- W2B (I4/mcm): PW91 (remark: doubtful: it includes the strain energy of another functional's geometry) formation energy -0.2 eV/atom [experimental value: formation enthalpy -87 kJ/mol (single crystal)]
- Mg<sub>2</sub>ZnS<sub>3</sub> (magnesium zinc sulfide) (Immm), neutral Mg vacancy, 30-atom cell, from the pure elements: PET-OMAD-S (machine-learned potential) formation energy 4.6 eV
- ordered Hf<sub>0.5</sub>Zr<sub>0.5</sub>SSe (P2/m), atomically thin sheet, 2 layers: PBE+D3(BJ) ionization potential 5.8 eV
- GaScO3 (C2/m), (100) surface, 12.7 Å film: DFT (PBE) calculated smallest direct gap 3.445 eV
- Li4Mg3Bi (Im-3m): RPBE (remark: doubtful: the cell and its end members may not have kept one structure) energy of mixing from LiBi and LiMg in the P4/mmm structure -52.87 meV/atom
- Ba2ZrTiO6 (Fm-3m), neutral O vacancy (site 2 of 3), 30-atom cell: DFT (PBEsol) largest spin moment on one atom 0.012 μB
- HfRu<sub>2</sub>IrO<sub>8</sub> (hafnium ruthenium iridium oxide) (Immm), N-on-O substitution (next to 1 Hf and 2 Ru), 1 in 16: DFT (r2SCAN) density of states within about 0.4 eV of the Fermi level 0.546 states/eV per atom
- ThGeTe (I4/mmm), (100) surface, 8.3 Å film: DFT (r2SCAN) (remark: doubtful) density of states within about 0.2 eV of the Fermi level 0.217 states/eV per atom
- (010)-oriented 2-MnP<sub>4</sub> surface (P-1), 16.3 Å film: DFT (PBE) (remark: doubtful) surface energy 0.9 J/m2
- ordered Sn<sub>1.5</sub>Ge<sub>0.5</sub>SiN<sub>4</sub> (Pm), neutral Ge on the Si site (site 2 of 2), 28-atom cell, from the pure elements: DFT (PBE) formation energy 2.0 eV
- Ta4NbC5 (C2/m), neutral H interstitial, 30-atom cell, from the pure elements: AM05 (remark: doubtful: it includes the strain energy of another functional's geometry) formation energy 1.9 eV
- Au, slab cut parallel to the (111) plane, about 12 Å thick, with Pt for the outermost Au: DFT (PBE) work function 6.0 eV
- AgI (silver iodide) (I-4m2), neutral Li interstitial, under +3% of biaxial strain in the (001) plane, 32-atom cell, Ag-rich: DFT (r2SCAN) (remark: doubtful: it includes the strain energy of another functional's geometry) formation energy -0.4 eV
- WMo<sub>2</sub> intermetallic (Fmmm), (100) slab, 4.7 Å film: DFT (PBEsol) density of states within about 0.2 eV of the Fermi level 1.493 states/eV per atom
- Zr2TiN3 (P-3m1): DFT (PBEsol) density of states within about 0.4 eV of the Fermi level 0.345 states/eV per atom
- ordered K<sub>0.25</sub>Rb<sub>0.75</sub>H (Pm-3m): DFT (PBEsol) bulk modulus 13 GPa
- Ir<sub>2</sub>Cu intermetallic (I4/mcm), (101) slab, 7.1 Å film: DFT (PBE) density of states within about 0.2 eV of the Fermi level 1.092 states/eV per atom
- AgCu<sub>2</sub>Sn intermetallic (P2<sub>1</sub>/m), neutral Ag vacancy, 32-atom cell, from the pure elements: DFT (PBE) (remark: doubtful: it includes the strain energy of another functional's geometry) formation energy 0.3 eV
- NbW2CN2 (P-6m2): rev-vdW-DF2 density of states within about 0.4 eV of the Fermi level 0.273 states/eV per atom
- Pt<sub>2</sub>Si (platinum silicide) (I4/mmm): DFT (PBEsol) lattice constant a 3.930 Å, lattice constant c 5.944 Å [experimental value: a = 3.933, c = 5.91 Å]
- Ga<sub>5</sub>Al<sub>2</sub>P<sub>2</sub>As<sub>5</sub> (Cm), neutral Ga vacancy (site 5 of 5), 42-atom cell, from the pure elements: DFT (PBE) formation energy 3.9 eV
- (11-20)-oriented AgInAsI surface (R3m), 6.5 Å film: DFT (LDA) electron affinity 4.6 eV
- (111)-oriented fluorite CaF<sub>2</sub> surface, 9.4 Å film: SevenNet-l3i5 (machine-learned potential) surface energy 0.4 J/m2 [experimental value: surface energy 0.45 J/m² (fluorite, single crystal, (111) face, cleavage)]
- WRuO<sub>4</sub> (tungsten ruthenium oxide) (Cmmm), (100) slab, 13.5 Å film: RPBE (remark: doubtful: it includes the strain energy of another functional's geometry) surface energy 0.9 J/m2
- CoCu intermetallic (C2/m), (100) slab, 12.3 Å film: DFT (PBE) work function 4.8 eV
- LiAg intermetallic, slab cut parallel to the (110) plane, about 11 Å thick, with Mn for the outermost Li: DFT (PBE) work function 4.2 eV
- NaAlGe (sodium aluminum germanide) (P4/nmm), (100) slab, 8.3 Å film: DFT (PBEsol) surface energy 0.6 J/m2
- TiPN3 (Amm2), O substituting for N (next to 1 P), 1 in 18: DFT (r2SCAN) (remark: doubtful: it includes the strain energy of another functional's geometry) substitution energy -2.8 eV
- (010)-oriented Sr<sub>2</sub>CN<sub>2</sub>Cl<sub>2</sub> surface (C2/m), 8.5 Å film: DFT (PBEsol) mean distance to the nearest neighbour 2.068 Å, distance between the film's outermost nuclei 6.641 Å, shortest distance between two atoms 1.235 Å
- (100)-oriented orthorhombic LaScO<sub>3</sub> surface (Pnma), 5.8 Å film: MACE-MPA-0 (machine-learned potential) surface energy 1.0 J/m2
- GeSi2N4 (P21/m), (010) surface, 5.9 Å film: PET-OMat-S+D3(BJ) (machine-learned potential) surface energy 2.7 J/m2
- ordered BiSbS<sub>1.5</sub>Te<sub>0.5</sub>Se (Pm): PBE+D3 (remark: doubtful) hole mass (harmonic mean over directions) 0.403 m_e